DFT results

| compound | space group | system | functional | remark | result | measured |
|---|---|---|---|---|---|---|
| NiCo2Fe3 | #65 | -1% uniaxial strain along [010] | DFT (PBE) | - | volume 11.4 Å³ per atom | - |
| K3ClBr2 | #156 | P3m1 order with 31% unlike pairs | rSCAN | doubtful: it includes the strain energy of another functional's geometry | energy relative to the P-6m2 order with 38% unlike pairs 0.703 meV/atom | - |
| filled skutterudite Fe4CaSb12 | - | - | DFT (PBEsol) | - | density 7.689 g/cm³; mean distance to the nearest neighbour 2.569 Å; lattice constant a 9.065 Å; mean distance from the Ca site to its 12 nearest neighbours 3.368 Å | a = 9.159 Å (polycrystal, powder X-ray diffraction) |
| ilmenite-type NbLiO3 | - | at 8 GPa | HSE06@PBE | - | computed smallest direct gap 5.840 eV | NbLiO3 (R3c) at ambient pressure: smallest direct gap = 3.8 eV (single crystal, optical absorption) |